Within r2SCAN meta-GGA, Na2CdSiS4 [Pmn21] is found to have a formation energy of -1.1 eV/atom.

Within r2SCAN+rVV10, GaReCl8 [Cmcm] (remark: the magnetic order is undecided) is found to have a largest atomic moment of 1.08 μB, a magnetisation of 0.09 T and a lead of parallel spins over the best other order of 0.0 meV per magnetic atom.

Ti(PO4)F [C2/c] was studied in r2SCAN+rVV10, where its bulk modulus equals 79 GPa.

Within r2SCAN meta-GGA, Cu2SO4 [Fddd] is found to have a formation energy of -1.0 eV/atom. In the lab, it shows a formation enthalpy of -748 kJ/mol (298.15 K).

Within DFT (PBE), NiSn [P6/mmm] is found to have a volume of 18 Å³/atom. In experiments on NiSn (P63/mmc), the volume is 18.18 Å³/atom (diffraction).

YThB8 [Cmmm] was studied in r2SCAN meta-GGA, where its volume equals 11 Å³/atom.

Within G0W0 with the Bethe-Salpeter equation (from r2SCAN), RbScO2 [R-3m] is found to have an energy of the lowest direct exciton by G0W0 and the Bethe-Salpeter equation of 5.56 eV and a calculated binding energy of the exciton that the optical gap counts of 0.62 eV.

Fe8Ge3O16 [P1] was studied in r2SCAN+U, where its density equals 5.23 g/cm³ and its energy above competing phases equals 38 meV/atom.

Within r2SCANh, Ba2H3I [P-3m1] is found to have a volume of 24 Å³/atom.

U3Ru2Si4 [P-62m] was studied in r2SCAN meta-GGA, where its largest atomic moment equals 2.00 μB, its magnetisation equals 0.00 T, its size of the spin polarisation at Fermi level equals 0.0 % and its lead of parallel spins over the best other order equals -28 meV per magnetic atom.

Pm2O3 [P-3m1] (element: O) was studied in r2SCAN, with a core hole, where its mean O 1s binding energy with a core hole equals 527.39 eV and its range of the O 1s binding energies over the sites equals 0.25 eV.

zinc phosphorus triselenide [P-31m] was studied in r2SCAN+rVV10, where its volume equals 23 Å³/atom.

Within r2SCAN meta-GGA, LiB6C [Amm2] is found to have a formation energy of -0.3 eV/atom.

Within r2SCAN+U, CoWO4·H2O [C2/m] is found to have a largest atomic moment of 2.57 μB, a magnetisation of 0.00 T and a lead of parallel spins over the best other order of -11 meV per magnetic atom.

Ta2Ni [P6222] was studied in DFT (PBE), where its net magnetic moment equals 0.0 μB/atom.

Within r2SCAN meta-GGA, PtBiSb [P213] is found to have a density of 11.94 g/cm³, an energy above competing phases of 12 meV/atom, a cohesive energy of 3.89 eV/atom and a states at Fermi level of 0.183 per eV per atom.

Within DFT (PBE), HfPt3 [P63/mmc] is found to have a bulk modulus of 229 GPa.

RbAuS3 [C2/c] was studied in r2SCAN+rVV10, where its density equals 4.69 g/cm³ and its cohesive energy equals 3.30 eV/atom.

RbTl2NbO4 [Imm2] was studied in r2SCAN+rVV10, where its volume equals 22 Å³/atom.

Within r2SCAN+rVV10, SnSO4 [P21/m] is found to have a calculated least direct gap of 4.61 eV.

LiCa [Pm-3m] was studied in DFT (PBE), where its formation energy equals 0.0 eV/atom.

Within HSE06 hybrid DFT, Ca2BN2Br [R-3m] is found to have a net magnetic moment of 0.0 μB/atom.

Fr2ZrAs2 [Cmc21] was studied in HSE06 hybrid DFT, where its calculated band gap equals 0.6 eV.

Within DFT (PBE), matlockite-type barium fluoroiodide is found to have a volume of 30 Å³/atom. Measurements on BaIF (P4/nmm) find a volume of 28.74 Å³/atom (diffraction).